At the DFT-PBEsol level, the (001) surface of Ba2TiO4 [I4/mmm] (20.2 Å film) shows an E_vac − E_CBM of 1.5 eV. At the DFT-PBEsol level, the (010) face of Mg3SSe2 [Cmc21, No. 36] (d_slab = 7.2 Å) shows an E_vac − E_CBM of 3.5 eV. According to DFT-PBE, the (11-20) surface of GaAlN2 [R3m] (9.4 Å film) has an E_vac − E_CBM of 3.6 eV. At the DFT (LDA) level, a two-dimensional crystal of SSeSn2 shows an E_vac − E_CBM of 3.5 eV. At the r²SCAN+rVV10 level, a two-dimensional crystal of B6C3SSe2 (remark: doubtful) shows an E_vac − E_CBM of 3.4 eV. According to PBE+D3, the (11-20) surface of CdZnSeTe [R3m] (8.6 Å film) has an E_vac − E_CBM of 3.9 eV. At the DFT (LDA) level, the (010) face of HfO2 [P21212, No. 18] (d_slab = 10.3 Å) shows an E_vac − E_CBM of 2.1 eV. In experiments on HfO2 (phase not stated), the electron affinity is 2.7 eV. At the PBE+D3 level, the (11-20) surface of CdHgSSe [R3m] (4.2 Å film) shows an E_vac − E_CBM of 3.9 eV. At the PW91 level, the (101) face of Hf2N2O [I4/mmm, No. 139] (d_slab = 7.4 Å) shows an E_vac − E_CBM of 2.5 eV. At the DFT-PBEsol level, the (010) surface of brookite TiO2 [Pbca] (4.6 Å film) shows an E_vac − E_CBM of 4.7 eV. As measured, TiO2 (phase not stated) has an electron affinity of 4.1 eV (from conduction band minimum versus vacuum). According to HSE06@PBE, a two-dimensional crystal of GeS2Sn [Pmc21, No. 26] (5 ML) (remark: doubtful) has an E_vac − E_CBM of 3.0 eV. According to DFT-PBE, the (001) surface of rock-salt CaSe [Fm-3m] (17.9 Å film) has an E_vac − E_CBM of 2.6 eV. Experimentally, CaSe (Fm-3m) has an electron affinity of 2.32 eV (temperature dependence of conductivity and thermionic emission). At the HSE06@PBE level, a (010) film of PbCO3 (about 8 Å thick) shows an E_vac − E_CBM of 2.8 eV. At the DFT-PBE level, the (11-20) face of Ge2Pt3SiTi3 [P3m1, No. 156] (d_slab = 8.4 Å) shows an E_vac − E_CBM of 4.2 eV. At the DFT (LDA) level, the (11-20) face of CaSb2Zn2 [P-3m1, No. 164] (d_slab = 4.4 Å) shows an E_vac − E_CBM of 3.3 eV. According to r²SCAN+rVV10, the (11-20) face of N2SiZn [P3m1, No. 156] (d_slab = 9.1 Å) has an E_vac − E_CBM of 3.9 eV. At the PBE0@PBE level, a two-dimensional crystal of delta-GaSe (1 layer thick) shows an E_vac − E_CBM of 3.1 eV. As measured, GaSe (phase not stated) has an electron affinity of 3.35 eV. According to SCAN, the (110) face of zinc-blende CdS (d_slab = 10.5 Å) has an E_vac − E_CBM of 4.4 eV. Measurements on CdS (P63mc) find an electron affinity of 4.5 eV. At the DFT-PBEsol level, the (100) surface of In3P2Sb [I-4m2] (8.6 Å film) shows an E_vac − E_CBM of 4.0 eV. According to DFT-PBEsol, the (11-20) face of C2SiZr [R3m, No. 160] (d_slab = 6.6 Å) has an E_vac − E_CBM of 2.6 eV. At the DFT-r2SCAN level, the (010) face of AsGaIn2P2 [Imm2, No. 44] (d_slab = 6.1 Å) shows an E_vac − E_CBM of 4.3 eV. According to PBE+D3, the (11-20) face of CuPt-ordered As2GaIn (d_slab = 6.3 Å) has an E_vac − E_CBM of 4.5 eV. According to r²SCAN+rVV10, a two-dimensional crystal of ClGePSn [Pmn21, No. 31] (1 layer thick) has an E_vac − E_CBM of 4.5 eV. At the WC level, the (11-20) surface of YAlO3 [R-3c] (10.6 Å film) shows an E_vac − E_CBM of 2.3 eV.